Formula & Symmetry & Case & Functional & Remark & Result & measured \\
\hline
Au2 Ba1 Mg1 Zn1 & No. 119 & - & DFT-PBEsol & without LO-TO splitting & highest zone-center phonon 239 cm⁻¹ & - \\
BaPdH6 & R-3m & - & DFT-PBEsol & - & static dielectric constant 13.3 & - \\
Cd1 Cs1 O4 Rb1 Zn2 & No. 8 & - & DFT-r2SCAN & - & calculated band gap 1.78 eV & - \\
L12 Mn$_3$Pt & No. 221 & uniaxial [110] strain of +1.2% & LAK & - & magnetic moment 3.05 μB per atom & - \\
Al2 Ga1 N3 & No. 164 & shear strain of +1.2% between the [0001] and [1$\bar{1}$00] directions & DFT-PBEsol & without LO-TO splitting & highest zone-center phonon 763 cm⁻¹ & - \\
Ga1 Ir1 Li1 Nb1 & No. 216 & - & DFT-PBEsol & - & lowest optical phonon at the zone centre (negative if imaginary) 184.6 cm⁻¹; birefringence (extraordinary less ordinary index) 0.000 & - \\
O4 Sc1 V1 & No. 13 & at a pressure of 6 GPa & TASK & - & calculated band gap 2.48 eV & O4 Sc1 V1 (I41/amd) at ambient pressure: optical gap 3.49 eV (77 K, lowest band of the luminescence excitation spectrum) \\
As4 Be1 Cd1 Ge2 & No. 82 & - & PET-OMat-S (machine-learned potential) & - & bulk modulus 59 GPa & - \\
TaNi2Ag & P4/mmm & on the lattice of VNi2Ag & DFT-PBEsol & - & lowest optical phonon at the zone centre (negative if imaginary) 113.2 cm⁻¹ & - \\
Au5 In1 & No. 189 & - & DFT-HSE06 & - & density of states within about 0.2 eV of the Fermi level 0.256 states/eV per atom & - \\
Ca1 Ru2 Sb2 & No. 139 & - & PET-OMat-S (machine-learned potential) & - & elastic constant C44 23.02 GPa; Poisson's ratio (Hill average) 0.320; longitudinal speed of sound in a polycrystal 4.208 km/s; transverse speed of sound in a polycrystal 2.166 km/s; elastic Debye temperature 256.8 K & - \\
N1 V1 & No. 189 & - & TPSS & - & density of states within about 0.2 eV of the Fermi level 0.308 states/eV per atom & - \\